{"formula": "cubic RbNpO₃ (rubidium neptunium oxide)", "sg": "Pm-3m", "xc": "r²SCAN+rVV10", "volume per atom [Å3/atom]": 15.8}
{"formula": "tetragonal GaTe (gallium telluride)", "sg": "I4/mmm", "xc": "r²SCAN+rVV10", "volume per atom [Å3/atom]": 24.7, "experimental value": "GaTe (C2/m): volume 29.94 Å³/atom (diffraction)"}
{"formula": "tetragonal Y-Cu-Ga compound YCu₂Ga₂", "sg": "P4/nmm", "xc": "DFT (r2SCAN)", "volume per atom [Å3/atom]": 16.8}
{"formula": "rhombohedral MgAlAsTe", "sg": "R3m", "xc": "r²SCAN+rVV10", "volume per atom [Å3/atom]": 27.2}
{"formula": "hexagonal Ba-Pt-Cu compound BaPt₃Cu₂", "sg": "P6/mmm", "xc": "DFT (r2SCAN)", "volume per atom [Å3/atom]": 18.0}
{"formula": "tetragonal Pd₈Ge (palladium germanide)", "sg": "I4/mmm", "xc": "DFT (r2SCAN)", "volume per atom [Å3/atom]": 14.8}
{"formula": "Ca(N3)2", "sg": "Fddd", "xc": "hybrid DFT (HSE06)", "volume per atom [Å3/atom]": 13.4}
{"formula": "monoclinic CuTaO₃ (copper tantalum oxide)", "sg": "C2/m", "xc": "DFT-PBEsol", "volume per atom [Å3/atom]": 13.8}
{"formula": "Pt5ZnAl2", "sg": "Cmmm", "xc": "DFT (r2SCAN)", "volume per atom [Å3/atom]": 14.5}
{"formula": "hexagonal Ti₄CdC₃ (titanium cadmium carbide)", "sg": "P6₃/mmc", "xc": "DFT (r2SCAN)", "volume per atom [Å3/atom]": 12.5}
{"formula": "LaSnH", "sg": "Cmcm", "xc": "DFT (r2SCAN)", "volume per atom [Å3/atom]": 21.3}
{"formula": "monoclinic ZnAu₂SnTe₃S", "sg": "Cm", "xc": "r²SCAN+rVV10", "volume per atom [Å3/atom]": 28.5}
{"formula": "monoclinic Ga₃SiCN₃", "sg": "Pm", "xc": "DFT (r2SCAN)", "volume per atom [Å3/atom]": 11.1}
{"formula": "BiInO4", "sg": "P2/c", "xc": "r²SCANh", "volume per atom [Å3/atom]": 12.9}
{"formula": "monoclinic NaCaSc₃Te₆ (sodium calcium scandium telluride)", "sg": "C2", "xc": "r²SCAN+rVV10", "volume per atom [Å3/atom]": 30.2}
{"formula": "tetragonal ZrWO₄ (zirconium tungsten oxide)", "sg": "I4₁/amd", "xc": "r²SCAN+U", "volume per atom [Å3/atom]": 10.6}
{"formula": "chalcopyrite CuAlSe2", "sg": "I-42d", "xc": "r²SCAN+rVV10", "volume per atom [Å3/atom]": 21.4, "experimental value": "volume 21.54 Å³/atom (diffraction)"}
{"formula": "rhombohedral Ba₁₆RhZr₃Ti₁₂O₄₈", "sg": "R3m", "xc": "DFT (r2SCAN)", "volume per atom [Å3/atom]": 13.3}
{"formula": "cubic Au-Bi compound AuBi₂", "sg": "Pa-3", "xc": "DFT (r2SCAN)", "volume per atom [Å3/atom]": 28.3}
{"formula": "hexagonal Y-Sn compound Y₅Sn₃", "sg": "P6₃/mcm", "xc": "DFT (r2SCAN)", "volume per atom [Å3/atom]": 28.6, "experimental value": "volume 28.03 Å³/atom (diffraction)"}
{"formula": "Sr2CuGa3", "sg": "Fmmm", "xc": "DFT (r2SCAN)", "volume per atom [Å3/atom]": 24.7}
{"formula": "Sr13Ir2", "sg": "P-1", "xc": "DFT (r2SCAN)", "volume per atom [Å3/atom]": 49.0}
{"formula": "Y16SiC7S8", "sg": "P-1", "xc": "hybrid DFT (HSE06)", "volume per atom [Å3/atom]": 19.5}
{"formula": "monoclinic Dy₅SiS₅", "sg": "C2/m", "xc": "DFT (r2SCAN)", "volume per atom [Å3/atom]": 23.7}